Computed values

At the DFT (r2SCAN) level, Li7Sn2 (Cmmm) shows a shear modulus of 26.3 GPa, an E-modulus of 60.6 GPa, a Poisson coefficient of 0.15, a density ρ of 2.98 g cm⁻³, a bulk modulus of 28.8 GPa and a universal elastic anisotropy (A_U) of 1.3. As measured, Li7Sn2 (Cmmm) has a density of 2.99 g/cm³ (Ge2Li7 type).
At the DFT (r2SCAN) level, calcium iridate (CaIrO3) (P6322) shows a shear modulus of 44.6 GPa, an E-modulus of 118 GPa, a Poisson coefficient of 0.33, a density ρ of 6.89 g cm⁻³, a bulk modulus of 110 GPa and a universal elastic anisotropy (A_U) of 1.4. Experimentally, CaIrO3 (Cmcm) has a bulk modulus of 180.2 GPa (powder, in situ x-ray diffraction under pressure).